CoPtFe6 (space group P-6m2) by EAM (force field) (remark: not the ground state; without LO-TO splitting) -> highest phonon wavenumber at q = 0 (without LO–TO splitting) 283 1/cm
In3B2PAs4 (space group Imm2, No. 44) by MACE-MPA-0 (machine-learned potential) (remark: without LO-TO splitting) -> highest phonon wavenumber at q = 0 (without LO–TO splitting) 433 1/cm
Cs2SnH5F (space group I4mm, No. 107) by SevenNet-0 (machine-learned potential) (remark: without LO-TO splitting) -> highest phonon wavenumber at q = 0 (without LO–TO splitting) 1429 1/cm
rock-salt RbCl by DFT-PBEsol (remark: without LO-TO splitting) -> highest phonon wavenumber at q = 0 (without LO–TO splitting) 114 1/cm; vs observed: RbCl (Fm-3m): highest zone-centre phonon 118 cm⁻¹ (film, far-infrared transmission)
LiBa2AgAs2 (space group P-6m2, No. 187) by PET-OMAD-S (machine-learned potential) (remark: without LO-TO splitting) -> highest phonon wavenumber at q = 0 (without LO–TO splitting) 337 1/cm
TiRh2Al5 (space group P2/m, No. 10) by MACE-MPA-0 (machine-learned potential) (remark: without LO-TO splitting) -> highest phonon wavenumber at q = 0 (without LO–TO splitting) 314 1/cm
Nb3RuMo4 (space group P4/mmm, No. 123) by DFT-PBEsol (remark: without LO-TO splitting) -> highest phonon wavenumber at q = 0 (without LO–TO splitting) 254 1/cm
Sr2Cu2CdO2Se2 (space group I4/mmm, No. 139) by MACE-MPA-0 (machine-learned potential) (remark: without LO-TO splitting) -> highest phonon wavenumber at q = 0 (without LO–TO splitting) 580 1/cm